Crystal  Space group  lab value  Theory  Result
Ge-III  -  bulk modulus = 76 GPa (Ge-III, st12, pressure derivative fixed at 5, compression)  GFN1-xTB (tight binding)  B_0 59 GPa
AgSbO3  R-3c  AgSbO3 (Fd-3m): volume = 13.44 Å³/atom (298 K, diffraction)  GGA-PBEsol  volume per atom 11.9 Å³ per atom